First-principles data

LiIrB [P63/mmc] / r2SCAN meta-GGA / ΔHf: -0.25 eV atom⁻¹
Bi2Sn2Te2S3 [P-3m1, trigonal], orbitals: Bi S Sn Te / r2SCAN+rVV10 / Sn p-orbital character of the VBM in the freestanding monolayer: 2 % / proportion of tellurium s states at the top of the valence band of a free-standing single layer: 0.0 % / Te p-orbital character of the VBM in the freestanding monolayer: 21 % / Bi s contribution to the monolayer conduction band minimum: 3 % / relative Bi-p weight at the conduction band edge of the isolated layer: 23 % / S s contribution to the monolayer conduction band minimum: 14 %
quadruple perovskite DyCu3Fe4O12 [Im-3, cubic] / r2SCAN linear response, mean field / mean-field Néel temperature T_N from linear-response theory: 841 K
Sr2CoReO6 [P2_1/c, monoclinic] / r2SCAN meta-GGA / spin polarisation of the current along its most favourable direction: 0.0 % / maximum altermagnetic spin splitting: 0.00 eV / mean altermagnetic spin-splitting energy ⟨ΔE⟩: 0.000 eV / energy gain of the most stable altermagnetic configuration over the lowest non-altermagnetic one: -6.8 meV per magnetic atom
MnF4 [P-1] / r2SCAN+U / calculated minimum direct band gap: 1.67 eV
Na5PuO6 [C2/m, monoclinic] / r2SCAN meta-GGA (remark: the magnetic order is undecided) / total magnetic moment per atom: 0.08 μB per atom
La4Al5Si3H4 [P1, triclinic] / r2SCAN meta-GGA / ΔHf: -0.57 eV atom⁻¹
PCl13 [I-4, tetragonal] / r2SCAN+D4 / cell volume per atom: 30.2 Å³ per atom
YPO4 [I41/a] / HSE06 hybrid DFT / calculated minimum direct band gap: 7.35 eV [expt.: YPO4 (I41/amd): optical gap = 8.55 eV (powder, 7 K, exciton peak in VUV luminescence excitation spectrum)]
Bi4GeTe7 [P3m1, trigonal] / r2SCAN+rVV10 / cell volume per atom: 33.6 Å³ per atom
Sr7V2O11 [I4/mmm, tetragonal] / r2SCAN+U / cell volume per atom: 14.5 Å³ per atom
BeGaAsTe [Pca2_1, orthorhombic] / HSE06 hybrid DFT / calculated minimum direct band gap: 2.28 eV
MgIn2Se4 (magnesium indium selenide) [P-42m, tetragonal] / r2SCAN+rVV10 / cell volume per atom: 28.1 Å³ per atom
trigonal lithium hexafluorozirconate, ion: Li, by: vacancy, directions: 1 / a learned potential (on structures that it relaxed and DFT didn't) / MLIP migration energy for vacancy-mediated Li diffusion along the most favorable pathway: 0.45 eV
Ba3Sn2O7 [I4/mmm] / HSEsol / ΔHf: -2.46 eV atom⁻¹
RbNiBr3 (rubidium nickel tribromide) [P6_3/mmc, hexagonal] / r2SCAN+rVV10 / total magnetic moment per atom: 0.00 μB per atom
B2H5Cl [P2_1, monoclinic] / HSE06 hybrid DFT / calculated minimum direct band gap: 6.64 eV
CrSbPo [Pca2_1, orthorhombic] / r2SCAN+rVV10 / cell volume per atom: 25.8 Å³ per atom
TlMo2F7 [Fm-3m, cubic], transition: Néel / r2SCAN+U fit to orders / Weiss temperature θ from a fit to spin-configuration energies: -347 K / magnon bandwidth W from a fit to the energies of magnetic configurations: 59 meV / magnon velocity vm by energy-mapping analysis: 21.0 km s⁻¹
TlBaLaWO6 [F-43m] / HSE06 hybrid DFT / calculated bandgap: 3.36 eV
Cu3MgScS4 [P-43m, cubic] / r2SCAN meta-GGA / total magnetic moment per atom: 0.00 μB per atom
TlFeMoF6 [I-4m2] / r2SCAN+U / largest local moment: 3.47 μB / μ_0M_s: 0.00 T
U3Ir4Ge4 [Immm, orthorhombic], temperature: 1200 / PET-OMat, by classical dynamics at 300 K / αL(300 K) from MD with a universal MLIP: 10.3 ppm/K
K2ThCl6 [I4/mmm, tetragonal] / r2SCAN+rVV10 / calculated minimum direct band gap: 4.55 eV